We ran RPBE on the (0001) surface of CaHf3N4 in P63/mmc and found that its E_ads(O) from RPBE is -1.56 eV.
When CoCrO4 (011) in Cmcm (on: cation) is calculated with r2SCAN+U, the H2O adsorption energy at a metal or metalloid cation site is -1.05 eV, the NH3 adsorption energy at a metal or metalloid cation site is -1.29 eV and the adsorption energy difference (H2O minus NH3) at a metal or metalloid cation site is 0.24 eV.
When antimonselite (Sb2Se3) is calculated with r2SCAN+D4, the magnetic moment per atom is 0.00 μB/atom.
We ran r2SCAN on HfTa2C3 in P-3m1 and found that its G-modulus is 226 GPa and its Young's modulus (Y) is 544 GPa.
When Mg4ZnO5 in C2/m is calculated with HSE06, the calculated minimum direct band gap is 5.78 eV, the crystal density is 4.30 g cm⁻³ and the E_compound − E_competing phases is 24 meV per atom.
When W2Mo (010) in Fmmm is calculated with r2SCAN, the specific surface energy is 3.36 J/m2.
We ran a Pourbaix diagram (r2SCAN, with tabulated energies of ions and oxides) on HfTiO4 in P21212 (pH: 7) and found that its Pourbaix decomposition energy at pH 7 and 1.23 V is 0.04 eV atom⁻¹, its atomic fraction lost to dissolution or gas evolution at pH 7 and 1.23 V (excluding O and H) is 0.00 % and its V(O-containing solid products)/V(parent) at pH 7, E = 1.23 V is 1.0.
We ran r2SCAN on CsO2 in C2/m and found that its bulk modulus K is 20 GPa.
We ran the study of adsorption in the RPA (on RPBE's orbitals and structures) on the (0001) surface of D024 HfPt3 in P63/mmc (sites: 2) and found that its RPA energy of atop CO relative to its most stable non-atop site is -0.08 eV.
We ran r2SCAN on Ag3Sn2Ge3P6 in I-43m and found that its average volume per atom is 20.9 Å³/atom. Experiment gives it a volume of 20.26 Å³/atom (diffraction).
We ran r2SCAN+U+rVV10 on RbGdW2O8 in C2/c (remark: the magnetic order is undecided) and found that its max. atomic moment is 6.87 Bohr magnetons, its magnetisation μ_0M is 0.00 T and its energetic preference for ferromagnetism over the lowest-lying alternative ordering is 0.0 meV per magnetic atom.
When the point defect Li_i in ScHf5 in P-62m is calculated with r2SCAN, the binding energy (BE) of one additional Li atom is -2.53 eV, the insertion voltage for a single Li atom is -2.53 V, the volume occupied by a single inserted Li atom is 13.2 Å3 and the change in total magnetic moment of the cell on adding one Li atom is 0.00 Bohr magnetons.